| compound | symmetry | system | experiment | functional | volume [Å³ per atom] |
|---|---|---|---|---|---|
| Cs2LiInI6 | P4/mmm | - | - | DFT (PBEsol) | 41.0 |
| Rb4NCl | C2/m | ε_biax = -1.2% in the (001) plane | - | DFT (PBEsol) | 44.8 |
| Li4Fe3O6 | P1 | - | - | PBE+U | 10.6 |
| Hg2BiBr | R3m | - | - | PET-MAD-S 1.6 (machine-learned potential) | 36.8 |
| α-titanium | - | uniaxial strain ε = +1% along [1-100] | unstrained Ti (P63/mmc): volume 17.66 Å³/atom (diffraction) | GFN1-xTB (tight binding) | 18.4 |
| La2Pd2GaAs | Imm2 | - | - | SevenNet-0 (machine-learned potential) | 23.2 |
| PbGe7 | P3m1 | +1% uniaxial strain along [0001] | - | DFT (PBE) | 26.2 |
| SiC | P63/mmc | +1% uniaxial strain along [11-20] | unstrained SiC (R3m): volume 10.33 Å³/atom (diffraction) | CHGNet 0.3.0 (machine-learned potential) | 8.5 |